{"compound": "Sn₂Cd₂SeTe₃", "space_group": "Pmm2", "system": "+2.4% strain applied along the [001] axis", "method": "rev-vdW-DF2", "longest Sn–X distance (X = first-shell neighbor) [Å]": 3.295, "average transverse strain [%]": -0.649}
{"compound": "strontium titanium niobium oxide Sr₂TiNbO₆", "space_group": "P4/mmm", "method": "DFT (PBEsol)", "lowest zone-centre optic mode frequency (negative when imaginary) [cm-1]": -68.46}
{"compound": "MgBiVO5", "space_group": "P21/c", "system": "+2.4% biaxial strain in the (001) plane, other dimensions held", "method": "r2SCAN meta-GGA", "computed electronic band gap [eV]": 3.4}
{"compound": "rutile MgF₂", "space_group": "P4₂/mnm", "system": "-3.6% isotropic strain within the (001) plane", "method": "PBE+D3", "strain-induced change in total energy [meV atom⁻¹]": 16.84, "mean in-plane stress σ∥ (positive = tensile) [GPa]": -6.918}
{"compound": "Sb₂STe₂", "space_group": "R3m", "system": "under 6 GPa", "method": "HSEsol", "computed direct gap Eg,dir [eV]": 0.166}
{"compound": "strontium titanium tin oxide Sr₂TiSnO₆", "space_group": "I4/m", "system": "+0.75% strain applied along the [001] axis", "method": "DFT (PBEsol)", "conduction-band effective mass [m0]": 0.62}
{"compound": "Al3NPAs", "space_group": "P3m1", "method": "DFT (PBEsol)", "remark": "without LO-TO splitting", "highest Γ-point phonon frequency [cm-1]": 662}
{"compound": "iridium platinum nickel silicide IrPt₃Ni₄Si₈", "space_group": "Pm", "method": "SevenNet-0 (machine-learned potential)", "remark": "without LO-TO splitting", "highest Γ-point phonon frequency [cm-1]": 384}
{"compound": "Fe₂AsI", "system": "nanosheet, +1% in-plane uniaxial strain perpendicular to the shortest lattice vector", "method": "DFT (PBE)", "DOS within ~0.2 eV of EF [states/eV per atom]": 0.601, "spin polarization around the Fermi energy [%]": -10.13, "largest on-site spin moment [μB]": 2.514, "strain-induced change in total energy [meV atom⁻¹]": 0.309, "uniaxial stress as force per unit width (positive for tension) [N/m]": 0.340}
{"compound": "tantalum platinum silicide TaPtSi₂", "space_group": "P4/mmm", "method": "AM05", "DOS within ~0.2 eV of EF [states/eV per atom]": 0.493, "mean magnitude of the group velocity on the Fermi surface [10⁵ m/s]": 5.484}
{"compound": "CoPdSi", "space_group": "F-43m", "method": "DFT (PBEsol)", "E_form [eV atom⁻¹]": -0.4}
{"compound": "tin lead silicide Sn₂PbSi₅", "space_group": "Pm", "system": "+3.6% biaxial strain parallel to (001), zero out-of-plane strain", "method": "DFT (PBEsol)", "DOS within ~0.2 eV of EF [states/eV per atom]": 0.046}
{"compound": "barium rhenium oxide BaReO₃", "space_group": "Pm3̄m", "system": "+1% isotropic strain within the (111) plane", "method": "DFT (PBE)", "DOS within ~0.2 eV of EF [states/eV per atom]": 0.619, "strain-induced change in total energy [meV atom⁻¹]": 2.425, "mean in-plane stress σ∥ (positive = tensile) [GPa]": 2.971}
{"compound": "Ir₄GeSi", "space_group": "P6̄m2", "system": "under 6 GPa", "method": "MACE-MPA-0 (machine-learned potential)", "mean atomic volume [Å^3/atom]": 14}
{"compound": "platinum gold indium germanide PtAuIn₂Ge₂", "space_group": "R3̄m", "system": "uniaxial ε_[112̄0] = +1.6%, ε⊥ = 0", "method": "SevenNet-l3i5 (machine-learned potential)", "strain-induced change in total energy [meV atom⁻¹]": 1.497, "longitudinal stress in uniaxial tension (+) or compression (−) [GPa]": 1.327}
{"compound": "WMoS₂Se₂", "space_group": "Cm", "system": "applied [010]–[001] shear of +2.4%", "method": "GFN1-xTB (tight binding)", "remark": "doubtful: it relaxed to a cell whose proportions differ from the given one's by over 8%", "computed electronic band gap [eV]": 1.3, "measured": "WMoS2Se2 (alloy, P63/mmc): optical gap 1.74 eV (nanostructure, UV-Vis absorbance)"}
{"compound": "yttrium scandium indium nitride YSc₄InN₆", "space_group": "Cm", "system": "-1% isotropic strain within the (100) plane", "method": "HSE06 hybrid DFT", "computed direct gap Eg,dir [eV]": 1.610}
{"compound": "Mn-Fe-Pd-Ni compound Mn₂Fe₃PdNi₄", "space_group": "P4mm", "system": "uniaxial ε_[110] = +1.5%, ε⊥ = 0", "method": "DFT (PBE)", "DOS within ~0.2 eV of EF [states/eV per atom]": 0.797, "spin polarization around the Fermi energy [%]": -53.73, "largest on-site spin moment [μB]": 3.565, "strain-induced change in total energy [meV atom⁻¹]": 1.876, "longitudinal stress in uniaxial tension (+) or compression (−) [GPa]": 3.185}
{"compound": "HfZrGe₂O₈", "space_group": "I4̄", "method": "HSE06 hybrid DFT", "computed direct gap Eg,dir [eV]": 5.878}
{"compound": "SnFCl", "space_group": "P4/nmm", "method": "HSE06@PBE", "computed electronic band gap [eV]": 3.3}
{"compound": "SnPt₃S₄Se₄", "space_group": "P2/m", "method": "DFT (PBE)", "remark": "doubtful: it includes the strain energy of another functional's geometry", "E_form [eV atom⁻¹]": -0.3}
{"compound": "GeTiO₃", "space_group": "Amm2", "method": "DFT (PBE)", "mean atomic volume [Å^3/atom]": 13}
{"compound": "BN", "system": "nanosheet", "method": "DFT (PBEsol)", "computed direct gap Eg,dir [eV]": 4.649}
{"compound": "tantalum vanadium nitride TaVN₂", "space_group": "P6̄m2", "system": "P6̄m2 site ordering, fraction of unlike pairs = 33%", "method": "DFT (PBEsol)", "E_form [eV atom⁻¹]": -1.1}
{"compound": "InGaPI", "space_group": "P4mm", "method": "MACE-MPA-0 (machine-learned potential)", "remark": "doubtful: it includes the strain energy of another functional's geometry", "E_form [eV atom⁻¹]": 0.0}
{"compound": "RbAgCl2", "space_group": "P-3m1", "method": "PET-OMat-S (machine-learned potential)", "elastic tensor component C11 [GPa]": 33.38, "elastic tensor component C12 [GPa]": 20.42, "elastic tensor component C13 [GPa]": 16.82, "elastic tensor component C33 [GPa]": 47.26, "elastic tensor component C44 [GPa]": -0.60}
{"compound": "molybdenum vanadium carbide MoVC₂", "space_group": "P6₃mc", "system": "under 6 GPa", "method": "DFT (PBE)", "mass per unit volume [g/cc]": 6.553, "average nearest-neighbour interatomic distance [Å]": 2.018, "V-site bond length averaged over the 4 nearest neighbours [Å]": 2.020}
{"compound": "ScPb₂PS₆", "space_group": "Fm3̄m", "system": "under 4 GPa", "method": "DFT (PBEsol)", "DOS within ~0.2 eV of EF [states/eV per atom]": 0.412}
{"compound": "Ga₂TeSe", "space_group": "R3m", "method": "r2SCANh", "remark": "doubtful: the step to a band edge, which was taken from another method's bands, may not hold here", "computed direct gap Eg,dir [eV]": 0.925, "measured": "GaTe0.5Se0.5 (alloy, monoclinic, C2/m): band gap 1.8 eV (nanostructure, photoluminescence)"}
{"compound": "Al2B3N3P2", "space_group": "Cm", "method": "DFT (PBE)", "mean atomic volume [Å^3/atom]": 10}
{"compound": "Mo3ReSe8", "space_group": "Pmm2", "system": "on the lattice of Mo3ReS8", "method": "DFT (PBEsol)", "DOS within ~0.4 eV of EF [states/eV per atom]": 0.231}
{"compound": "Na-Zn compound NaZn₂", "space_group": "P6/mmm", "system": "under 8 GPa", "method": "DFT (PBEsol)", "cell parameter a [Å]": 4.467, "length of lattice vector c [Å]": 2.681, "mass per unit volume [g/cc]": 5.511, "average nearest-neighbour interatomic distance [Å]": 2.613, "minimum distance from Na to its nearest neighbors [Å]": 2.681, "longest Na–X distance (X = first-shell neighbor) [Å]": 2.906}